Computed values

| compound | space group | case | lab value | theory | remark | result |
|---|---|---|---|---|---|---|
| MgCdS2 | R3m | +0.75% biaxial strain in the (0001) plane | - | DFT-LDA | - | strain energy 0.753 meV atom⁻¹; mean in-plane stress σ<sub>∥</sub> (positive = tensile) 0.803 GPa |
| Zn<sub>6</sub>S<sub>5</sub>Te | Cm | - | - | r2SCAN meta-GGA | - | frequency of the lowest Γ-point optical mode (negative values denote imaginary frequencies) 48.89 cm-1; mean clamped-ion dielectric constant 5.882; n<sub>∞</sub> (orientational average) 2.425 |
| Al5GaSn | P4/mmm | - | - | DFT-LDA | - | cell volume per atom 18.4 Å^3/atom |
| In<sub>2</sub>Au<sub>4</sub>AsBi | I4/mmm | - | - | HISS | doubtful: it relaxed to a cell whose proportions differ from the given one's by over 8% | density of electronic states g(E) within roughly 0.2 eV on either side of the Fermi level 0.287 states/eV per atom |
| InAl3N2P2 | Cm | - | - | HSE06 hybrid DFT | - | cell volume per atom 15.8 Å^3/atom |
| 4H-ZnS | P63mc | at 7.5 GPa | ZnS (4H, P63mc) at ambient pressure: band gap = 3.85 eV | HSE06 hybrid DFT | - | calculated bandgap energy 3.74 eV |
| Al<sub>3</sub>BP<sub>3</sub>Sb | P3m1 | - | - | PET-OMAD-S (machine-learned potential) | - | compression modulus 79 GPa |
| TiAu<sub>2</sub> | I4/mmm | (100) biaxial strain, ε = -2.4% | unstrained TiAu2 (I4/mmm): volume = 16.74 Å³/atom (diffraction) | r2SCAN meta-GGA | - | cell volume per atom 16.8 Å^3/atom |
| TaAgGa2 | P4/mmm | - | - | HSE06 hybrid DFT | - | cell volume per atom 16.2 Å^3/atom |
| Sr2TlTaO6 | C2/m | - | - | TASK | - | calculated direct gap E<sub>g</sub>,dir 3.181 eV |
| Y<sub>3</sub>InS | Pm-3m | - | - | GGA-PBEsol | without LO-TO splitting | highest-frequency Γ mode without LO–TO splitting 436 cm-1 |
| SrIr<sub>2</sub>Si<sub>2</sub> | I4/mmm | - | - | r2SCAN meta-GGA | - | density of electronic states g(E) within roughly 0.2 eV on either side of the Fermi level 0.242 states/eV per atom; intraband plasma frequency ω<sub>p</sub> (isotropic average) 4.225 eV; ab-plane unscreened plasma frequency 3.756 eV; Drude ħω_p (c-axis component) 5.033 eV; direction-averaged resistivity scaling figure of merit (ρ<sub>0λ</sub>) 20.30 10⁻¹⁶ Ω m²; basal-plane ρλ 23.72 10⁻¹⁶ Ω m² |
| Cd6ZnTe7 | R3m | - | - | GGA-PBEsol | without LO-TO splitting | highest-frequency Γ mode without LO–TO splitting 183 cm-1 |
| BaLa2Ga3 | P4/mmm | on the lattice of CaLa2Ga3 | - | OFR2 | - | density of electronic states g(E) within roughly 0.2 eV on either side of the Fermi level 0.722 states/eV per atom |
| Mo4As7P | P3m1 | - | - | SCAN | doubtful: it includes the strain energy of another functional's geometry | formation energy from the elements -0.23 eV atom⁻¹ |
| IrPdMg<sub>2</sub> | Fm-3m | - | - | vdW-DF2 | - | calculated bandgap energy 0.00 eV |
| HfSnPtSe<sub>6</sub> | R3 | (0001) biaxial strain, ε = +1.2% | - | HSEsol | - | calculated bandgap energy 1.10 eV |
| Ta6MoRh | Cmmm | on the lattice of V6MoRh | - | r2SCAN meta-GGA | - | nearest-neighbor distance averaged over all atoms 2.578 Å; mean distance between the Ta site and its first-shell neighbors 2.677 Å |
| Zr<sub>4</sub>PdHg | P4/mmm | - | - | PET-OMat-S (machine-learned potential) | - | compression modulus 102 GPa |
| SnGeP<sub>2</sub> | I-42d | - | - | r2SCAN meta-GGA | - | cell volume per atom 22.8 Å^3/atom |
| TiGaSi | Cmcm | at 6 GPa | - | r2SCAN meta-GGA | - | frequency of the lowest Γ-point optical mode (negative values denote imaginary frequencies) 119.3 cm-1 |
| InScO3 | R3c | - | - | r2SCAN meta-GGA | - | mass density 5.643 g/cm^3; nearest-neighbor distance averaged over all atoms 2.077 Å; length of lattice vector a 5.412 Å; length of lattice vector c 14.46 Å; average nearest-neighbor distance at the 6-coordinate In site 2.197 Å |
| InAl<sub>2</sub>BN<sub>4</sub> | P-42m | (001) biaxial strain, ε = +1% | - | PBEsol+D3(BJ) | - | cell volume per atom 10.2 Å^3/atom |
| Ta<sub>3</sub>WCo<sub>2</sub> | Fmm2 | - | - | optB86b-vdW | - | formation energy from the elements -0.20 eV atom⁻¹ |